[DFT (PBE)] GeSi2N4 (P21/m), C substituting for N (site 2 of 4), 12.5% C: lattice constant a = 7.909 Å, lattice constant b = 3.033 Å, lattice constant c = 7.908 Å, mean distance from the doped site to its 3 nearest neighbours = 1.822 Å, change in volume per atom = 2.638 %
[DFT-LDA] 2H-silicon carbide (P6₃mc): lattice constant a = 3.056 Å, lattice constant c = 5.016 Å [measured: a = 3.081, c = 5.039 Å (α, wurtzite)]
[DFT (PBE)] Hf₂TiCN₂ (P-3m1), zirconium substitutional on titanium (ZrTi), 1 in 4: lattice constant a = 3.203 Å, lattice constant c = 7.791 Å, mean distance from the doped site to its 6 nearest neighbours = 2.254 Å, change in volume per atom = 1.994 %
[r2SCAN meta-GGA] TaNbP₂ (P1), arsenic substitutional on phosphorus (AsP) (site 3 of 4), 1 in 12: lattice constant a = 3.333 Å, lattice constant b = 6.198 Å, lattice constant c = 6.691 Å, mean distance from the doped site to its 6 nearest neighbours = 2.584 Å, change in volume per atom = 0.849 %
[DFT (PBEsol)] GeSi₁₁ (Cm), magnesium substitutional on silicon (MgSi) (site 3 of 11), 1 in 33: lattice constant a = 14.42 Å, lattice constant b = 3.850 Å, lattice constant c = 9.253 Å, mean distance from the doped site to its 4 nearest neighbours = 2.556 Å, change in volume per atom = 1.440 %
[DFT (PBE)] SnGe₂Si₅ (R3m), indium substitutional on tin (InSn), 1 in 4: lattice constant a = 4.003 Å, lattice constant c = 39.75 Å, mean distance from the doped site to its 4 nearest neighbours = 2.551 Å, change in volume per atom = -0.264 %
[DFT (PBE)] InAlS₃ (R-3): lattice constant a = 6.344 Å, lattice constant c = 17.30 Å
[DFT (PBE)] Ti3Si3N8 (P-6), Ga substituting for Si, 1 in 9: lattice constant a = 8.134 Å, lattice constant c = 3.072 Å, mean distance from the doped site to its 4 nearest neighbours = 1.939 Å, change in volume per atom = 1.601 %
[DFT (PBEsol)] InGa₂AlSb₄ (R3m): lattice constant a = 4.406 Å, lattice constant c = 43.18 Å
[DFT-LDA] W₂Re, film with its surfaces parallel to the (001) planes, about 13 Å thick ({110} on the underlying cubic axes): lattice constant a = 3.108 Å, lattice constant b = 4.413 Å, mean distance to the nearest neighbour = 2.638 Å, height between the outermost atoms = 10.81 Å
[DFT (PBEsol)] gamma-brass Ag₅Zn₈, magnesium substitutional on zinc (MgZn) (12-fold site), 1 in 16: lattice constant a = 9.260 Å, mean distance from the doped site to its 12 nearest neighbours = 2.849 Å, change in volume per atom = 1.077 %
[rev-vdW-DF2] WMoS₄ (P-6m2): lattice constant a = 3.169 Å, lattice constant c = 12.36 Å
[DFT (PBEsol)] HfZrTiN3 (P3m1): lattice constant a = 3.140 Å, lattice constant c = 7.638 Å
[rev-vdW-DF2] YVS₆ (Pm): lattice constant a = 5.083 Å, lattice constant b = 3.420 Å, lattice constant c = 9.216 Å, density = 3.466 g/cm³, mean distance to the nearest neighbour = 2.294 Å, β of the conventional cell = 96.52 °
[DFT (PBE)] WGeSi (I4mm): lattice constant a = 3.286 Å, lattice constant c = 8.081 Å
[DFT (PBEsol)] TiSi6C7 (R3m), B substituting for C (site 3 of 7), 14.3% B: lattice constant a = 3.110 Å, lattice constant c = 55.28 Å, mean distance from the doped site to its 4 nearest neighbours = 2.070 Å, change in volume per atom = 3.068 %
[DFT (PBE)] In₂Hf₂O₇ (C2/m): lattice constant a = 6.798 Å, lattice constant b = 9.231 Å, lattice constant c = 5.530 Å, density = 6.792 g/cm³, mean distance to the nearest neighbour = 2.001 Å, β of the conventional cell = 100.2 °
[r2SCAN meta-GGA] Zn₄SeS₃ (P-43m), indium substitutional on zinc (InZn), 1 in 16: lattice constant a = 5.502 Å, mean distance from the doped site to its 4 nearest neighbours = 2.634 Å, change in volume per atom = 2.454 %
[DFT (PBE)] WMo (P4/mmm), under +0.75% of biaxial strain in the (001) plane: lattice constant a = 3.193 Å, lattice constant c = 3.157 Å
[r2SCAN meta-GGA] Li2IrGa (F-43m), Hg substituting for Ga, 1 in 8: lattice constant a = 5.980 Å, mean distance from the doped site to its 8 nearest neighbours = 2.681 Å, change in volume per atom = 2.357 %
[DFT (PBE)] rutile-type tungsten dioxide: lattice constant a = 4.994 Å, lattice constant c = 2.703 Å, density = 10.63 g/cm³, mean distance to the nearest neighbour = 1.982 Å, shortest distance between two atoms = 1.982 Å [measured: WO2 (δ, P21/c): density 10.82 g/cm³ (theoretical (X-ray) density)]
[PBE+D3(BJ)] 1T-hafnium diselenide: lattice constant a = 3.714 Å, lattice constant c = 6.082 Å [measured: a = 3.748 Å (CdI2 type)]
[DFT (PBEsol)] GeSc₂Te₄ (I-4m2): lattice constant a = 5.816 Å, lattice constant c = 11.51 Å, density = 5.741 g/cm³, mean distance to the nearest neighbour = 2.879 Å, shortest distance between two atoms = 2.848 Å
[r2SCAN meta-GGA] Os₃Sn₁₅O₁₄ (Cm): lattice constant a = 12.46 Å, lattice constant b = 7.128 Å, lattice constant c = 13.01 Å
[PBE+D3(BJ)] NbMoS₂Se₂ (P3m1), under -0.8% of biaxial strain in the (0001) plane: lattice constant a = 3.260 Å, lattice constant c = 12.35 Å
[DFT (PBEsol)] CuAl₂SiN₄ (P-6m2), nickel substitutional on copper (NiCu), 1 in 4: lattice constant a = 3.158 Å, lattice constant c = 9.132 Å, mean distance from the doped site to its 3 nearest neighbours = 1.777 Å, change in volume per atom = -0.300 %
[PBE+D3(BJ)] WVS2Se2 (P-6m2), Sb substituting for S, 1 in 8: lattice constant a = 3.234 Å, lattice constant c = 12.24 Å, mean distance from the doped site to its 3 nearest neighbours = 2.750 Å, change in volume per atom = 1.155 %
[PBE+D3(BJ)] ScAsSe2Te (R3m): lattice constant a = 3.873 Å, lattice constant c = 27.76 Å
[PBE+D3(BJ)] TiSnS2Se2 (P2/m), Nb substituting for Sn, 1 in 4: lattice constant a = 5.735 Å, lattice constant b = 3.613 Å, lattice constant c = 6.226 Å, mean distance from the doped site to its 6 nearest neighbours = 2.504 Å, change in volume per atom = -2.089 %
[r2SCAN+D3(BJ)] MnBi₂Te₄ (R-3m): lattice constant a = 4.310 Å, lattice constant c = 41.56 Å, density = 7.325 g/cm³, mean distance to the nearest neighbour = 2.988 Å, mean spacing of the layers = 13.85 Å [measured: a = 4.334, c = 40.931 Å (room-temperature powder XRD)]
[r2SCAN meta-GGA] Hf3Si2 (P4/mbm): lattice constant a = 6.991 Å, lattice constant c = 3.659 Å, density = 10.99 g/cm³, mean distance to the nearest neighbour = 2.618 Å, shortest distance between two atoms = 2.445 Å [measured: a = 6.982 Å (powder, Debye-Scherrer X-ray diffraction), density 10.92 g/cm³ (U3Si2 type)]
[DFT (PBE)] AuSn₂ (Pbca): lattice constant a = 7.048 Å, lattice constant b = 7.159 Å, lattice constant c = 12.11 Å, density = 9.443 g/cm³, mean distance to the nearest neighbour = 2.790 Å, shortest distance between two atoms = 2.787 Å [measured: a = 6.898, b = 7.011, c = 11.773 Å (diffraction, on the paper's own axes), density 10.07 g/cm³ (ε, orthorhombic)]